Calculated properties

compound, symmetry, system, expt., theory, remark, result
Y₂RhZn, P4/mmm, -3% biaxial strain in the (001) plane, -, PBE, -, ε⊥ (normal to the (001) plane) 3.734 %
Ga₂CS, R-3m, -, -, PBEsol, -, heat of formation 0.25 eV atom⁻¹
Zr₃Al₃C₅, P6₃/mmc, -1.5% biaxial strain in the (10-10) plane, -, r2SCAN, -, DOS within ~0.4 eV of EF 0.085 states/eV per atom; elastic strain energy 8.136 meV atom⁻¹; mean in-plane normal stress in the tension-positive convention -7.212 GPa
LiAu₂Sb₂, I4/mmm, at 0.5 GPa, -, PBE, -, DOS within ~0.2 eV of EF 0.285 states/eV per atom
ordered Mg₀.₂₅Cd₀.₇₅Se, Amm2, "+3% uniaxial strain along [100], other dimensions held", -, revPBE, -, hole effective mass mh* harmonically averaged over directions 0.269 m₀; elastic strain energy 5.207 meV atom⁻¹; uniaxial stress σ (positive in tension) 1.875 GPa
LiNbO3-type InFeO₃, R3c, +1% biaxial strain in the (11-20) plane, -, PBEsol, not the ground state; doubtful, elastic strain energy 1.285 meV atom⁻¹; mean in-plane normal stress in the tension-positive convention 2.029 GPa
ordered In₀.₆Ga₀.₄P₀.₆As₀.₄, Imm2, -, -, HSE06, -, computed electronic band gap 1.22 eV
SnCd2SeTe2, P3m1, on the lattice of SnGe2SeTe2, -, r²SCAN+rVV10, -, DOS within ~0.2 eV of EF 0.113 states/eV per atom
cubic LaAlO3, Pm-3m, +3% uniaxial strain along [110], unstrained LaAlO3 (Pm-3m): volume = 11.11 Å³/atom (diffraction), PBE, -, mean atomic volume 11.3 A^3/atom
VNbCP, P-6m2, -0.8% biaxial strain in the (10-10) plane, -, PBEsol, -, length of lattice vector c 11.06 Å; density 6.489 g cm⁻³; average nearest-neighbor distance ⟨dNN⟩ 2.197 Å; d_min(C–first shell) 2.067 Å; distance from C to its farthest first-shell neighbor 2.198 Å; ε⊥ (normal to the (10-10) plane) 0.643 %
ordered MoS₀.₅SeTe₀.₅, P2₁/m, +1.2% biaxial strain in the (001) plane, -, vdW-DF-cx, -, computed electronic band gap 0.66 eV
cadmium metagermanate, R-3c, -1% biaxial strain in the (0001) plane, -, PBEsol, -, hole effective mass mh* harmonically averaged over directions 1.836 m₀; elastic strain energy 3.157 meV atom⁻¹; mean in-plane normal stress in the tension-positive convention -4.625 GPa
wurtzite GaP, P63mc, -, "GaP (P63mc): band gap = 2.19 eV (nanostructure, film, 10 K, photoluminescence excitation)", PBE0@PBE, -, computed smallest valence-to-conduction band gap at the same k-point 2.695 eV
Pt3NiAl4, R3, -, -, PBE, -, mean atomic volume 14.3 A^3/atom
Sn4SiGe3, P3m1, +3% biaxial strain in the (0001) plane, -, PBEsol, -, ε⊥ (normal to the (0001) plane) -1.429 %
TiTa₄Ni₃, I4/mcm, -, -, PBE, -, lattice constant a 10.01 Å; length of lattice vector c 4.847 Å
ErHo2Mn4Sn4, Immm, -, -, PBE, -, mean atomic volume 21.6 A^3/atom
ScInAlN₃, P3m1, -, -, r2SCAN, -, computed smallest valence-to-conduction band gap at the same k-point 2.191 eV
Hf₅CN₄, I4/mmm, -1.5% uniaxial strain along [110], -, PBE, -, mean atomic volume 11.7 A^3/atom
LiZrAu₂, Fm-3m, at 2 GPa, -, PET-MAD-S 1.6 (machine-learned potential), -, mean atomic volume 17.7 A^3/atom
In3Ga, Cmmm, -4.5% biaxial strain in the (100) plane, -, PBE, -, computed electronic band gap 0.00 eV
C15 ZrZn2, Fd-3m, -, "a = 7.381 Å (MgCu2 type), density = 7.16 g/cm³ (cubic)", PBE, -, lattice constant a 7.401 Å; density 7.273 g cm⁻³; average nearest-neighbor distance ⟨dNN⟩ 2.767 Å
TaW₃, Ama2, -, -, PBE, -, DOS within ~0.2 eV of EF 0.644 states/eV per atom
antifluorite dipotassium selenide, -, -, -, PBEsol0, -, computed smallest valence-to-conduction band gap at the same k-point 3.677 eV